{"formula": "CrMnCsF6", "sg": "Imma", "xc": "r²SCAN+U", "atomic volume [Å^3/atom]": 16}
{"formula": "Cu2V2O7", "sg": "Fdd2", "measured": "volume 12.67 Å³/atom (diffraction)", "xc": "r2SCAN meta-GGA", "atomic volume [Å^3/atom]": 13}
{"formula": "FeSrLiF6", "sg": "P-31c", "xc": "r²SCAN+U", "atomic volume [Å^3/atom]": 13}
{"formula": "α-lithium antimonide", "measured": "volume 19.88 Å³/atom (diffraction)", "xc": "DFT (PBE)", "atomic volume [Å^3/atom]": 20}
{"formula": "CsAgAu2Te2", "sg": "Cccm", "xc": "r²SCAN+rVV10", "atomic volume [Å^3/atom]": 31}
{"formula": "Co2TlSbO6", "sg": "R-3", "case": "nonmagnetic calculation", "xc": "r²SCAN+rVV10", "atomic volume [Å^3/atom]": 14}
{"formula": "ZnCu2Br4", "sg": "I-42m", "xc": "HSE06 hybrid DFT", "atomic volume [Å^3/atom]": 27}
{"formula": "Bi2Ag", "sg": "I4/mcm", "xc": "r2SCAN meta-GGA", "atomic volume [Å^3/atom]": 27}
{"formula": "Ba2Bi3", "sg": "Immm", "measured": "volume 38.43 Å³/atom (293 K, diffraction)", "xc": "DFT (PBE)", "atomic volume [Å^3/atom]": 40}
{"formula": "Co2ZrGe", "sg": "P63/mmc", "xc": "r2SCAN meta-GGA", "atomic volume [Å^3/atom]": 14}
{"formula": "Os2CsO6", "sg": "Fd-3m", "xc": "DFT (PBE)", "atomic volume [Å^3/atom]": 15}
{"formula": "Sr3Ge4O5Se6", "sg": "Cm", "xc": "r2SCAN meta-GGA", "atomic volume [Å^3/atom]": 25}